First-principles data

With PET-MAD-S 1.6 (machine-learned potential), we obtain for Hg3SSe2 in Cmc2_1 an energy of formation of -0.24 eV per atom.
Calculations on GaNi2Ge in P6_3/mmc with MACE-MPA-0 (machine-learned potential) yield a bulk modulus of 129 GPa.
With DFT-HSE06, we obtain for TiO (titanium monoxide) in P-62m (+4.5% (0001) biaxial strain, out-of-plane dimension fixed) a calculated band gap of 0.00 eV.
Calculations on anti-ThCr2Si2-type BiLa2O2 ((001) in-plane biaxial strain of +0.8%) with DFT-HSE06 (remark: without LO-TO splitting) yield a top optical phonon of 430 cm⁻¹.
Calculations on Al2InScN4 in P-4m2 ((001) in-plane biaxial strain of +0.8%) with DFT-HSE06 yield a calculated smallest direct gap of 3.253 eV, an energy relative to the unstrained cell of 0.902 meV/atom and a mean in-plane stress, positive in tension of 1.532 GPa.
With r2SCAN+D4, we obtain for BiO2 (bismuth tetroxide) in C2/c (remark: without LO-TO splitting) a top optical phonon of 661 cm⁻¹.
With SevenNet-l3i5 (machine-learned potential), we obtain for Ni4AuGa3 in P4/mmm a lowest optical phonon at the zone centre (negative if imaginary) of 58.21 cm⁻¹.
With DFT-PBEsol, we obtain for Al2Ga2BP5 in R3m ((10-10) in-plane biaxial strain of +1%) (remark: doubtful) a mean electronic relative permittivity of 9.823 and a long-wavelength refractive index (mean over directions) of 3.134.
With DFT-PBEsol, we obtain for CrYF6 in R-3 ((0001) in-plane biaxial strain of -4.5%) (remark: without LO-TO splitting) a top optical phonon of 623 cm⁻¹.
Calculations on CaMoO4 in Cmcm with DFT-r2SCAN yield a volume of 14.7 Å³ per atom. Experiment gives CaMoO4 (I41/a) a volume of 12.99 Å³/atom (298 K, diffraction).
Calculations on AlB2N3 in Cm (at 4 GPa) with DFT-HSE06 yield a calculated band gap of 3.98 eV.
Calculations on VS2 (vanadium disulfide) in R3m (-3.6% [1-100] uniaxial strain, lateral dimensions fixed) with HSE06+D3(BJ) yield a net moment of 0.33 μB per atom.
Calculations on LiLaTe2 in R-3m with LDA (VWN) yield a hole mass (harmonic mean over directions) of 0.691 m_e.
Calculations on Pb5SSe3Te in I4mm with DFT-PBEsol (remark: without LO-TO splitting) yield a top optical phonon of 191 cm⁻¹.
Calculations on B2PSb in R3m (+1% uniaxial strain along [11-20]) with DFT-r2SCAN yield a lowest optical phonon at the zone centre (negative if imaginary) of 86.62 cm⁻¹.
With optB88-vdW, we obtain for Na4AuBr2Cl in P2/m (remark: doubtful: it includes the strain energy of another functional's geometry) an energy of formation of -1.49 eV per atom.